Computed values

CaRb2Cl2I2 [I4/mmm], pressurized to 1.5 GPa | LAK | volume: 35.8 Å³/atom
Co4N [Pm-3m], +2.4% biaxial strain parallel to (001) | HSEsol (remark: doubtful: the cells may be in different spin or electronic states, so their differences needn't come from the stated change) | largest spin moment on one atom: 2.195 μB; vs experiment: Co4N (Pm-3m): ordered moment 1.75 μB (film, for Co, 17 K, polarised neutron reflectivity at 0.5 T)